Computed values

* YRuVO<sub>6</sub> (#33): r2SCAN theoretical minimum direct band gap 0.48 eV
* Ta5B2As (I4/mcm): r2SCAN bulk modulus B<sub>0</sub> 255 GPa
* Li<sub>6</sub>FeCr(CO<sub>3</sub>)<sub>2</sub>(PO<sub>4</sub>)<sub>2</sub> (#6): r²SCAN+U maximum atomic magnetic moment μ<sub>max</sub> 3.41 μB, saturation magnetization 0.00 T, energy of the lowest non-ferromagnetic order relative to the ferromagnetic state -3 meV per magnetic atom
* RuSi2O6 (P21): r2SCAN maximum atomic magnetic moment μ<sub>max</sub> 1.08 μB, saturation magnetization 0.00 T, magnitude of the spin polarization at the Fermi level 0.00 %
* TaNb<sub>3</sub>Be<sub>4</sub>B<sub>4</sub> (#101): r2SCAN magnetization M 0.00 μB/atom
* TiAuP (Pm), no spin: r²SCAN+rVV10 theoretical E<sub>gap</sub> 0.00 eV
* platinum digermanide (#58), without spin polarization: r2SCAN volume per atom 17.7 Å^3/atom [lab value: PtGe2 (Pnnm): volume 17.39 Å³/atom (diffraction)]
* Ti<sub>2</sub>Se<sub>5</sub> (#2): r²SCAN+rVV10 enthalpy of formation -1.11 eV/atom
* TiBe (#221): r2SCAN elastic shear modulus 83 GPa, elastic modulus (E) 205 GPa
* Ti2TaMn3Ge3 (Amm2): PBEsol elastic shear modulus 94 GPa, elastic modulus (E) 242 GPa
* Ge<sub>2</sub>SiO<sub>6</sub> (#136), compare: mixture: RPBE electronic band gap from the Hammer–Hansen–Nørskov (RPBE) functional 1.99 eV
* CoGaTaS<sub>5</sub> (#2): r²SCAN+rVV10 magnetization M 0.00 μB/atom
* Ni<sub>9</sub>Ge (#83): r2SCAN bulk modulus B<sub>0</sub> 212 GPa
* Li<sub>2</sub>Mn<sub>5</sub>Al<sub>3</sub> (#166): r2SCAN enthalpy of formation -0.14 eV/atom
* La2In3N5 (R-3m): r2SCAN volumetric mass density 7.75 g cm⁻³, E<sub>hull</sub> (compound itself excluded from the hull) 147 meV atom⁻¹, cohesive energy (E<sub>coh</sub>) 4.43 eV/atom
* YFeGe (#129): r2SCAN (remark: the magnetic order is undecided) maximum atomic magnetic moment μ<sub>max</sub> 3.03 μB, saturation magnetization 0.56 T, magnitude of the spin polarization at the Fermi level 70 %, energy of the lowest non-ferromagnetic order relative to the ferromagnetic state 2 meV per magnetic atom
* CaTi<sub>2</sub>V<sub>2</sub>N<sub>5</sub> (#12): PBEsol volumetric mass density 5.29 g cm⁻³, E<sub>hull</sub> (compound itself excluded from the hull) 228 meV atom⁻¹, D(E<sub>F</sub>) 0.50 per eV per atom
* Cs<sub>6</sub>InSb<sub>3</sub> (#11): r²SCAN+rVV10 enthalpy of formation -0.64 eV/atom
* Ti<sub>4</sub>O (#64), (131) face: PBEsol WF 3.53 eV
* TiWSn<sub>2</sub> (#11): r2SCAN magnetization M 0.00 μB/atom
* FeAlSi (#64): PBEsol+DMFT at 600 K with a fixed double counting, paramagnetic DMFT spectral gap in the paramagnetic state 0.0 eV, ratio of the DMFT effective mass to the band mass 2.08, DMFT Sommerfeld coefficient per mole of formula units 18.4 mJ/(mol K²), largest equal-time local moment ⟨m_z²⟩^(1/2) from dynamical mean-field theory (DMFT) 1.76 μB, largest screened local moment along one axis from paramagnetic DMFT 0.78 μB
* Li2Y2FeS5 (P21/m): r2SCAN enthalpy of formation -1.76 eV/atom
* MnFeO<sub>3</sub> (#2): r²SCAN+U elastic shear modulus 85 GPa, elastic modulus (E) 222 GPa
* MoPO4 (Cmcm): r2SCAN enthalpy of formation -2.14 eV/atom